Computed values

With GGA-PBE, we obtain for rhombohedral Tm₂V₆Mn₂Fe₉ in R3̄m, #166 a cell volume per atom of 13.4 Å³ per atom.
Calculations on monoclinic Al₃NPSb in Cm, #8 (+0.5% uniaxial deformation along [100]) with GGA-PBEsol yield a cell volume per atom of 18.4 Å³ per atom.
Measurements on MoB (I41/amd) find a volume of 10.23 Å³/atom (diffraction). With MACE-MPA-0 (machine-learned potential), we obtain for MoB in I41/amd a cell volume per atom of 10.4 Å³ per atom.
With SevenNet-l3i5 (machine-learned potential), we obtain for cubic Ca₂HfSnO₆ in Fm3̄m, #225 a cell volume per atom of 13.6 Å³ per atom.